DFT results

Q: What does HSE06@PBE give for a 2D sheet of S2SnZn?
A: The calculated smallest direct gap is 2.868 eV.

Q: What does DFT-PBE give for K5AuPBi (P63mc)?
A: The calculated smallest direct gap is 0.621 eV.

Task: estimate the LAK result for aluminium orthovanadate (AlVO4) (Cmmm).
Answer: calculated smallest direct gap 0.568 eV

Q: What does DFT-PBE give for Mg7N6Si (Ibam) ((001) plane strained biaxially by +1.6%)?
A: The calculated smallest direct gap is 1.623 eV.

Task: estimate the rev-vdW-DF2 result for antimony sulfochloride (SbSCl) (Pnma).
Answer: calculated smallest direct gap 1.704 eV

Task: estimate the DFT-r2SCAN result for wurtzite CdO (P63mc) (+3% biaxial strain in the (11-20) plane) (remark: doubtful: the gap is so narrow that the bands may be crossed or inverted).
Answer: calculated smallest direct gap 0.059 eV
Experiment gives unstrained CdO (Fm-3m) a smallest direct gap of 2.3 eV (approximate).

Q: What does HSE06@PBE give for AsI2RbSr2 (P-6m2)?
A: The calculated smallest direct gap is 1.516 eV.

Task: estimate the PBE+U result for ordered Hg0.5Zn0.5S (P63mc).
Answer: calculated smallest direct gap 0.525 eV

Task: estimate the HSE06@PBE result for double perovskite cesium sodium indium chloride (ε_biax = +1.6% in the (001) plane, all other strains zero).
Answer: calculated smallest direct gap 4.491 eV
As measured, unstrained Cs2NaInCl6 (Fm-3m) has an optical gap of 4.9 eV (powder, UV-vis absorption).

Task: estimate the r2SCAN+D3(BJ) result for Ga2N5Sc2Y (Imm2).
Answer: calculated smallest direct gap 1.431 eV

Q: What does GW (G0W0@PBE) give for ordered KTa0.5Nb0.5O3 (Fm-3m)?
A: The calculated smallest direct gap is 3.001 eV.

Task: estimate the DFT-r2SCAN result for BePS4Y3 (P-43m) ((001) plane strained biaxially by -3%).
Answer: calculated smallest direct gap 1.794 eV